{"formula": "BaBiSb", "sg": "P21/m", "xc": "r2SCAN", "total magnetic moment per atom [μ_B/atom]": 0.00}
{"formula": "Ga2 In1 Te3", "sg": "C2/m", "xc": "r2SCAN", "volume per atom [A^3/atom]": 34.1}
{"formula": "La2GaP", "sg": "Cmcm", "xc": "HSE06", "calculated density [g cm⁻³]": 5.51, "signed distance to the hull of all other phases (positive above) [meV atom⁻¹]": 10}
{"formula": "Ca1 O6 Sn1 Te1", "sg": "P312", "xc": "r2SCAN", "formation energy [eV per atom]": -1.95}
{"formula": "Sc6 Se1 Te2", "sg": "C2/m", "xc": "r2SCAN", "spectral width of the hyperbolic region [eV]": 0.00, "CIELAB chroma": 7, "lightness in CIE L*a*b* colour space": 73.4, "red–green coordinate a*": 0.00, "color coordinate b*": 7, "lowest principal plasma energy [eV]": 1.51}
{"formula": "zircon-type YAsO4", "sg": "I41/amd", "xc": "r2SCAN", "direction-averaged CLTE at 300 K (full QHA with r2SCAN) [ppm/°C]": 3.9, "absolute ratio of negative- to positive-Grüneisen mode contributions to thermal expansion at 300 K, calculated with r²SCAN [%]": 17}
{"formula": "As2 Pr3 S1", "sg": "Immm", "xc": "r2SCAN", "remark": "4f levels left out", "calculated band gap [eV]": 0.00}
{"formula": "Hf1 N4 Ti5", "sg": "C2/m", "xc": "r2SCAN", "volume per atom [A^3/atom]": 11.8}
{"formula": "Bi4 In2 S9", "sg": "P-3c1", "xc": "Boltzmann equation in r2SCAN+rVV10", "Wigner coherence term as a fraction of the total lattice thermal conductivity at 300 K (r2SCAN, Boltzmann transport) [%]": 33.73, "κ_ph anisotropy ratio (max/min, 300 K, r2SCAN-BTE)": 1.18, "smallest principal value of the lattice thermal conductivity tensor at 300 K from the Boltzmann transport equation with r²SCAN [W/(m K)]": 1.22, "mean fractional phonon linewidth at T = 300 K from r²SCAN Boltzmann transport calculations [%]": 5.39, "orientation-averaged phonon thermal conductivity at 300 K from r²SCAN Boltzmann transport calculations [W/(m K)]": 1.29}
{"formula": "chalcopyrite ZnSnAs2", "case": "temperature: 300", "xc": "r2SCAN", "c-axis lattice thermal conductivity at 300 K from the Boltzmann transport equation with r2SCAN [W/(m K)]": 18.06, "measured": "thermal conductivity 15 W/(m K) (chalcopyrite, 300 K)"}
{"formula": "Al3 La2 Sn1", "sg": "Pmm2", "xc": "r2SCAN", "intermediate principal plasma energy normalized to the largest": 0.96, "solar absorptance of a flat surface [%]": 48, "luminous transmittance in daylight (200 nm film) [%]": 0.00, "plasmonic quality factor −ε_1/ε_2 at 555 nm": 0.00, "power reflection coefficient at 555 nm [%]": 45, "difference in reflectivity between polarization directions at a wavelength of 555 nm [points]": 4}
{"formula": "La1 Lu1 O8 P2", "sg": "I-4m2", "xc": "r2SCAN", "r2SCAN Boltzmann-transport lattice thermal conductivity κ_l along the best-conducting direction at 300 K [W/(m K)]": 5.83}
{"formula": "Ba4P2O", "sg": "Pbca", "xc": "HSE06", "calculated band gap [eV]": 1.72}
{"formula": "Co2 Ge3 Sc3", "sg": "Cmcm", "xc": "r2SCAN", "total magnetic moment per atom [μ_B/atom]": 0.00}
{"formula": "columbite-type NiV2O6", "sg": "Pbcn", "xc": "r2SCAN+U", "volume per atom [A^3/atom]": 9.8, "measured": "NiV2O6 (P-1): volume 10.88 Å³/atom (diffraction)"}
{"formula": "Ga1 Mg2 O6 Sb1", "sg": "R3", "xc": "Boltzmann equation in r2SCAN", "Wigner coherence term as a fraction of the total lattice thermal conductivity at 300 K (r2SCAN, Boltzmann transport) [%]": 2.28, "κ_ph anisotropy ratio (max/min, 300 K, r2SCAN-BTE)": 1.15, "lowest directional κ_L at 300 K (r2SCAN) [W/(m K)]": 11.86, "mean fractional phonon linewidth at T = 300 K from r²SCAN Boltzmann transport calculations [%]": 1.22, "orientation-averaged phonon thermal conductivity at 300 K from r²SCAN Boltzmann transport calculations [W/(m K)]": 12.45}
{"formula": "Cu3 Mn4 O12 Sr1", "sg": "Im-3", "xc": "r2SCAN+U+rVV10", "largest local moment [μ_B]": 2.59, "μ_0M [T]": 0.56, "energy gain of the FM state over the most stable alternative spin configuration [meV per magnetic atom]": -63}
{"formula": "Cd2 O4 Zr1", "sg": "C2/m", "case": "(100) facet", "xc": "r2SCAN", "valence band maximum below the vacuum level [eV]": 5.97}
{"formula": "Dy1 K3 O6 Sb2", "sg": "P-3m1", "xc": "r2SCAN", "calculated density [g cm⁻³]": 4.58, "signed distance to the hull of all other phases (positive above) [meV atom⁻¹]": -50}
{"formula": "Se1 Th1", "sg": "P4/nmm", "xc": "r2SCAN", "K_0 [GPa]": 102, "measured": "Se1 Th1 (Fm-3m): bulk modulus 125 GPa"}
{"formula": "F1 Li1 O6 Sr1 Ta2", "sg": "Imma", "xc": "HSE06", "calculated direct band gap [eV]": 5.62}
{"formula": "DyCoSn", "sg": "Pnma", "xc": "r2SCAN", "formation energy [eV per atom]": -0.51}
{"formula": "Pt1 Sc2", "sg": "Pnma", "xc": "r2SCAN", "square root of the Fermi-surface average of v_F² [10⁵ m/s]": 1.91, "unscreened plasma frequency along a [eV]": 1.62, "unscreened plasma frequency along b [eV]": 2.50, "plasma energy along the c direction [eV]": 2.22}
{"formula": "MoSn2", "sg": "P6222", "case": "(20-23) surface", "xc": "r2SCAN+rVV10", "surface energy [J m⁻²]": 1.45}
{"formula": "laffittite (AgHgAsS3)", "xc": "HSE06", "calculated direct band gap [eV]": 2.16, "calculated band gap with SOC [eV]": 2.02, "measured": "optical gap 1.9 eV (at an unstated temperature), band gap 1.9 eV (powder)"}
{"formula": "Sb2O3", "sg": "P212121", "xc": "HSE06+D3", "calculated band gap [eV]": 3.20, "measured": "Sb2O3 (senarmontite, Fd-3m): band gap 4.2 eV"}
{"formula": "Bi3 In1 O16 Ta4", "sg": "P1", "xc": "r2SCAN", "K_0 [GPa]": 126}
{"formula": "γ-orthorhombic B", "xc": "strained cells' stresses (r2SCAN)", "longitudinal modulus M passed to AMSET [GPa]": 557}
{"formula": "Ga4 Mg1 Mn1 Se8", "sg": "P-4", "xc": "HSE06", "calculated direct band gap [eV]": 2.83}
{"formula": "Ba3 O9 Re2 Sr1", "sg": "P-3m1", "case": "(01-12) facet", "xc": "r2SCAN", "valence band maximum below the vacuum level [eV]": 2.52}
{"formula": "Tb2Sn2O7", "sg": "Fd-3m", "xc": "r2SCAN", "remark": "without LO-TO splitting", "highest Γ-point phonon frequency [cm-1]": 744}
{"formula": "Ga2 O7 Ti2", "sg": "C2/m", "xc": "r2SCAN+U", "formation energy [eV per atom]": -2.67}